DFT (PBE) predicts that AlAuO2 [#156] has a mean Fermi velocity of 1.344 10⁵ m/s.
PET-OMAD-S+D3(BJ) (machine-learned potential) predicts that Ti2SrPbO6 [#99] (+3% uniaxial deformation along [110]) has a volume of 11.8 Å³ per atom.
r²SCAN+rVV10 gives Mg3H4O5 [P-3m1] an electron effective mass of 0.45 electron masses.
In the lab, CoTi (Pm-3m) shows a formation enthalpy of -82.6 kJ/mol (298 K, direct synthesis calorimetry). PET-OMat-S (machine-learned potential) gives CoTi [#221] (remark: not the ground state) a formation energy of -0.40 eV per atom.